Calculated properties

orthorhombic NbTi3Si2Ge2 (Pmmm), at a pressure of 8 GPa; PBEsol; volume per atom: 14.4 Å^3/atom
YScInN3 (P3m1), -2.4% biaxial strain in the (11-20) plane, other dimensions held; PBEsol; ΔE vs. the undeformed cell: 22.76 meV/atom; average in-plane normal stress (+ tensile, − compressive): -12.17 GPa
Ge2O3H2 (R-3); LDA; calculated E_gap: 4.33 eV
orthorhombic GaInO3 (Pnma); HSE06; calculated Eg^dir: 3.410 eV [lab value: GaInO3 (β-Ga2O3 type, C2/m): band gap = 3.3 eV (approximate)]
Al2GeSiO7 (Cm); AM05 (remark: doubtful); hole effective mass (harmonic mean over directions): 1.931 m₀
CaC2-type barium peroxide, (110) plane strained biaxially by +2%; HSE06@PBE; calculated Eg^dir: 3.995 eV
hexagonal Pd3Pt3GeSi2 (P-62m), (0001) plane strained biaxially by +2.4%; LAK; calculated E_gap: 0.00 eV
TaNbO5 (P2/m), +2.25% shear strain between [001] and [010]; HSE06@PBE; calculated Eg^dir: 3.838 eV
zinc-blende cadmium sulfide (F-43m), (111) plane strained biaxially by -1.5%; TPSS; volume per atom: 25.7 Å^3/atom [lab value: unstrained CdS (F-43m): volume = 24.81 Å³/atom (diffraction)]
Ba6Gd2Al4O15 (C2); PBE+U; net spin moment: 0.52 μB per atom
cubic europium(II) hydride (Fm-3m); r²SCAN; heat of formation: -0.68 eV/atom
hexagonal HfSiC2 (P6_3mc); PET-OMAD-S (machine-learned potential); frequency of the lowest Γ-point optical mode (negative values denote imaginary frequencies): 46.01 cm⁻¹
orthorhombic VTi2HfSe8 (Pmmm); PBEsol (remark: doubtful: it includes the strain energy of another functional's geometry); heat of formation: -0.88 eV/atom
hexagonal Al3Nb2Hf3 (P6_3/mcm); PET-OMAD-S (machine-learned potential); isotropic shear modulus μ (Hill approximation): 50.92 GPa; VRH Young's modulus: 133.7 GPa; C11: 192.9 GPa; C12: 103.0 GPa; C13: 77.01 GPa; C33: 177.2 GPa
monoclinic AgCu2Co (P2/m); PBE; heat of formation: 0.27 eV/atom
trigonal lanthanum lutetium oxide (P3m1); HSE06; calculated E_gap: 5.66 eV [lab value: LaLuO3 (perovskite, Pnma): optical gap = 5.6 eV]